rev-vdW-DF2 gives an ultrathin sheet of MoNbSe2Te2 [No. 8] (2 layers) a cleaving energy of 0.48 J/m^2. PET-MAD-S 1.6 (machine-learned potential) gives Nb substituting for Cu (Nb_Cu) in CuLaO3 [No. 167] (1 in 8) a ΔE_sub of -7.53 eV. optB86b-vdW predicts that MoB [No. 15] has a D(E) averaged from about 0.4 eV below to about 0.4 eV above E_F of 0.440 states/eV per atom. MS-B86bl gives neutral antisite Ca on the Ag sublattice (Ca_Ag) (site 2 of 5) in Al3Ag7Ca2 [No. 10] (24-atom cell, from the pure elements) (remark: doubtful: it includes the strain energy of another functional's geometry) a ΔE_f of 0.75 eV. LDA predicts that Ge3C2 [No. 44] has a ΔE_f of 0.55 eV per atom. r2SCAN gives Au substituting for Pd in PtPdSi [Pnma] (1 in 8) an a-axis lattice constant of 6.521 Å, a b-axis length of 3.742 Å, a c-axis length of 7.199 Å, an average of the 13 shortest interatomic distances from the doping site of 2.877 Å and a relative change in volume per atom of 0.928 %. LDA gives As substituting for Se (next to 3 W) in TaW3S4Se4 [Pmm2] (1 in 8) a D(E) averaged from about 0.4 eV below to about 0.4 eV above E_F of 0.428 states/eV per atom. PBEsol predicts that the MnSe(10-10) surface [No. 186] (10.8 Å film) (remark: not the ground state) has a calculated band gap of 0.00 eV. Measurements on MnSe (P63mc) find a band gap of 3.5 eV (nanostructure, optical gap). HISS predicts that an ultrathin sheet of Ta2PtSe6 [No. 12] (2 layers) has a calculated band gap of 0.00 eV. SCAN+rVV10 gives the (11-20) surface of Ga2Al2NP3 [P3m1] (3.7 Å film) an ionization potential of 6.09 eV. HSE06 gives CrSb3SeS7 [No. 160] a largest atomic spin magnetic moment of 2.903 μ_B. OFR2 predicts that In substituting for Hf (In_Hf) (15-fold site) in Hf5Si3 [No. 193] (1 in 20) (remark: doubtful: it includes the strain energy of another functional's geometry) has a ΔE_sub of 2.08 eV. r2SCAN gives a neutral Pd monovacancy (V_Pd) (next to 12 Au) in Au7Pd3 [No. 12] (30-atom cell) a D(E) averaged from about 0.4 eV below to about 0.4 eV above E_F of 0.351 states/eV per atom. PBEsol gives the Bi2Pd4Ca(100) surface [No. 136] (8.0 Å film) a vacuum work function of 3.52 eV. r2SCAN gives neutral antisite Hg on the S sublattice (Hg_S) in HgCd2STe2 [No. 119] (30-atom cell) a total spin magnetic moment of the cell of 1.998 μ_B and a largest atomic spin magnetic moment of 0.106 μ_B. HSE06 gives Fe substituting for Ni in PdNi2Ge4 [R-3m] (1 in 8) a D(E) averaged from about 0.4 eV below to about 0.4 eV above E_F of 0.286 states/eV per atom.